Calculated properties

Sc6TcPd5 [Cmmm] by r2SCAN -> crystal density 7.08 g/cm^3, ΔE vs. competing phases -7 meV atom⁻¹, cohesive energy E$_{c}$ 5.07 eV atom⁻¹, total density of states (TDOS) at E$_{F}$ 0.57 per eV per atom
BaPt$_{3}$Ga$_{5}$ [Cmcm] by r2SCAN -> crystal density 10.15 g/cm^3, ΔE vs. competing phases 26 meV atom⁻¹, cohesive energy E$_{c}$ 4.42 eV atom⁻¹, total density of states (TDOS) at E$_{F}$ 0.37 per eV per atom
CdGa4Sb4S [R3m], interstitial Al by a hydrogen-like model (on r²SCAN+rVV10's band mass) (remark: a hydrogen-like estimate) -> HSE06 donor charge transition level below the conduction band minimum 0.01 eV
(010) Ca$_{3}$Pd$_{3}$In surface [Cmcm] by RPBE -> hydrogen adsorption energy calculated with the RPBE functional -0.28 eV
GdCuO3 [R-3c] by r²SCAN+U -> J$_{s}$ 0.00 T, min(E$_{non}$-FM) − E$_{FM}$ -114 meV per magnetic atom
Ruddlesden–Popper Sr$_{3}$Ti$_{2}$O$_{7}$ [I4/mmm] by HSE06 with spin-orbit coupling where it matters, over all directions -> conduction-band effective mass 0.62 m_e
CaBeO2 [I-42d], (110) surface by r2SCAN -> ionisation energy 4.7 eV
Bi$_{8}$Ge$_{7}$TcTe$_{20}$ [P1] by HSE06 -> calculated energy band gap 0.7 eV
ilmenite-type MgSnO$_{3}$ [R$\bar{3}$] by r2SCAN -> compression modulus 160 GPa
YNbN2 [Pnma], (111) surface by r2SCAN -> WF 3.2 eV
LaMgNi$_{2}$ [Pnma] by r2SCAN (remark: +2.51 eV on another face) -> r²SCAN adsorption energy difference ΔE_H* − ΔE_S* 2.03 eV
Y$_{4}$C [P$\bar{3}$m1] by r2SCAN -> ΔE$_{f}$ -0.2 eV atom⁻¹
BiAsSe$_{3}$ [R3m] by optB86b-vdW -> crystal density 6.69 g/cm^3, ΔE vs. competing phases 30 meV atom⁻¹
InP by HSE06+D3 -> net spin moment 0.0 μB/atom
ScInS$_{3}$ [I4$_{1}$/amd] by DD-r²SCANH with spin-orbit coupling -> excess of the smallest direct bandgap over the fundamental bandgap at the DD-r2SCANH level 0.00 eV
CaHfAs$_{2}$ [R$\bar{3}$m] by r2SCAN -> ΔE$_{f}$ -1.4 eV atom⁻¹
(001) CaSc$_{2}$O$_{4}$ surface [Pnma] by r2SCAN -> specific surface energy 1.2 J/m2
hexagonal Mg$_{2}$Ni by r2SCAN -> average volume per atom 17 Å3/atom [experimental value: volume = 17.17 Å³/atom (diffraction)]
(110) Y$_{2}$Os surface [I4/mcm] by r2SCAN (remark: on (110), C next to Y, H to Os and Y) -> dissociative adsorption barrier of gas-phase CH$_{4}$ (r2SCAN) 0.862 eV, r2SCAN dissociative adsorption energy of CH$_{4}$ (adjacent fragments) -1.01 eV, E$_{TS}$ for CH$_{4}$ dissociation in r2SCAN 0.86 eV
BaSm$_{2}$Se$_{4}$ [Pnma] by G₀W₀@r²SCAN (remark: 4f levels left out) -> bandgap calculated with G0W0 2.69 eV
Li$_{2}$CuW$_{2}$O$_{8}$ [P$\bar{1}$] by r²SCAN+U -> ΔE$_{f}$ -2.1 eV atom⁻¹
Mg$_{2}$Ag$_{5}$Sn [P4/mmm] by r²SCAN+rVV10 -> weighted surface energy γ̄ (Wulff shape) 1.035 J/m2, flatness of the minimum-surface-energy crystal shape 1.09, elongation of the Wulff shape 1, sphericity (Wulff construction) 0.94, 5 nm particle formation energy 0.042 eV atom⁻¹
CaFe$_{2}$O(AsO$_{4}$)$_{2}$ [Pnma] by r²SCAN+U -> compression modulus 77 GPa
(110) Mg$_{2}$CdTeSe$_{2}$ surface [Cmc2$_{1}$] by the study of adsorption in HSE06 (starting from r²SCAN+rVV10's structures) -> HSE06 adsorption energy of O 1.08 eV, HSE06 adsorption energy of S 0.45 eV, difference in adsorption energies (O minus S) at the HSE06 level 0.63 eV